{"compound": "AlZnNi", "space_group": "P42/mmc", "method": "r2SCAN", "phonon-induced electrical resistivity parallel to the basal plane at 300 K [micro-ohm cm]": 5.128, "c-axis ρ_e-ph at 300 K [micro-ohm cm]": 9.686, "EPC constant λ": 0.222, "electron MFP at 300 K [nm]": 18.54}
{"compound": "V2CGa", "space_group": "P63/mmc", "method": "r2SCAN", "phonon-induced electrical resistivity parallel to the basal plane at 300 K [micro-ohm cm]": 17.67, "c-axis ρ_e-ph at 300 K [micro-ohm cm]": 42.73, "EPC constant λ": 0.324, "electron MFP at 300 K [nm]": 5.733}
{"compound": "Ag2TiSb", "space_group": "P4/mmm", "method": "r2SCAN", "phonon-induced electrical resistivity parallel to the basal plane at 300 K [micro-ohm cm]": 18.88, "c-axis ρ_e-ph at 300 K [micro-ohm cm]": 66.15, "EPC constant λ": 0.243, "electron MFP at 300 K [nm]": 6.711}
{"compound": "ZrSc3As2", "space_group": "P-4m2", "system": "in the Sc3ZrSb2 lattice", "method": "PBEsol", "phonon-induced electrical resistivity parallel to the basal plane at 300 K [micro-ohm cm]": 53.90, "c-axis ρ_e-ph at 300 K [micro-ohm cm]": 174.4, "EPC constant λ": 0.395, "electron MFP at 300 K [nm]": 2.956}
{"compound": "Ta4Mo", "space_group": "R-3m", "method": "r2SCAN", "phonon-induced electrical resistivity parallel to the basal plane at 300 K [micro-ohm cm]": 19.09, "c-axis ρ_e-ph at 300 K [micro-ohm cm]": 20.42, "EPC constant λ": 0.780, "electron MFP at 300 K [nm]": 4.031}
{"compound": "VNbN2", "space_group": "P-6", "method": "PBEsol", "remark": "doubtful", "phonon-induced electrical resistivity parallel to the basal plane at 300 K [micro-ohm cm]": 29.27, "c-axis ρ_e-ph at 300 K [micro-ohm cm]": 39.57, "EPC constant λ": 0.095, "electron MFP at 300 K [nm]": 19.39}
{"compound": "Ni2PdHfGe2", "space_group": "P4mm", "system": "+3% isotropic strain within the (001) plane", "method": "r2SCAN", "phonon-induced electrical resistivity parallel to the basal plane at 300 K [micro-ohm cm]": 60.26, "c-axis ρ_e-ph at 300 K [micro-ohm cm]": 97.36, "EPC constant λ": 0.999, "electron MFP at 300 K [nm]": 1.797}
{"compound": "AlB2-type VB2", "space_group": "P6/mmm", "method": "r2SCAN", "phonon-induced electrical resistivity parallel to the basal plane at 300 K [micro-ohm cm]": 9.206, "c-axis ρ_e-ph at 300 K [micro-ohm cm]": 6.439, "EPC constant λ": 0.315, "electron MFP at 300 K [nm]": 9.503, "measured": "resistivity 13 μΩ cm (295 K, handbook value)"}
{"compound": "CuCaGeSi2", "space_group": "I4mm", "system": "in the CaPtGeSi2 lattice", "method": "r2SCAN", "phonon-induced electrical resistivity parallel to the basal plane at 300 K [micro-ohm cm]": 18.56, "c-axis ρ_e-ph at 300 K [micro-ohm cm]": 82.92, "EPC constant λ": 0.617, "electron MFP at 300 K [nm]": 8.272}
{"compound": "SrMgSi4", "space_group": "P6/mmm", "method": "PBEsol", "phonon-induced electrical resistivity parallel to the basal plane at 300 K [micro-ohm cm]": 16.59, "c-axis ρ_e-ph at 300 K [micro-ohm cm]": 42.79, "EPC constant λ": 0.840, "electron MFP at 300 K [nm]": 5.452}
{"compound": "AlTaHfC", "space_group": "P-6m2", "system": "in the TiTaAlC lattice", "method": "PBEsol", "phonon-induced electrical resistivity parallel to the basal plane at 300 K [micro-ohm cm]": 19.41, "c-axis ρ_e-ph at 300 K [micro-ohm cm]": 25.66, "EPC constant λ": 0.272, "electron MFP at 300 K [nm]": 10.57}
{"compound": "CuZn", "space_group": "P-6m2", "method": "r2SCAN", "phonon-induced electrical resistivity parallel to the basal plane at 300 K [micro-ohm cm]": 4.690, "c-axis ρ_e-ph at 300 K [micro-ohm cm]": 3.487, "EPC constant λ": 0.301, "electron MFP at 300 K [nm]": 19.49, "measured": "CuZn (Pm-3m): resistivity 5 μΩ cm; CuZn (β, Pm-3m): resistivity 4 μΩ cm (298 K, ordered, approximate, read from composition curve)"}
{"compound": "Rh3TiY2", "space_group": "P4/mmm", "system": "in the Sc2TiRh3 lattice", "method": "PBEsol", "phonon-induced electrical resistivity parallel to the basal plane at 300 K [micro-ohm cm]": 29.67, "c-axis ρ_e-ph at 300 K [micro-ohm cm]": 24.55, "EPC constant λ": 0.542, "electron MFP at 300 K [nm]": 4.468}
{"compound": "AlZnTi4N2", "space_group": "P-6m2", "method": "r2SCAN", "phonon-induced electrical resistivity parallel to the basal plane at 300 K [micro-ohm cm]": 35.64, "c-axis ρ_e-ph at 300 K [micro-ohm cm]": 86.78, "EPC constant λ": 0.233, "electron MFP at 300 K [nm]": 6.888}
{"compound": "RuLaBN", "space_group": "P4/nmm", "method": "PBEsol", "remark": "doubtful", "phonon-induced electrical resistivity parallel to the basal plane at 300 K [micro-ohm cm]": 19.87, "EPC constant λ": 0.631}
{"compound": "ZnNb4SiC2", "space_group": "P-6m2", "method": "r2SCAN", "phonon-induced electrical resistivity parallel to the basal plane at 300 K [micro-ohm cm]": 81.28, "c-axis ρ_e-ph at 300 K [micro-ohm cm]": 100.1, "EPC constant λ": 0.477, "electron MFP at 300 K [nm]": 4.007}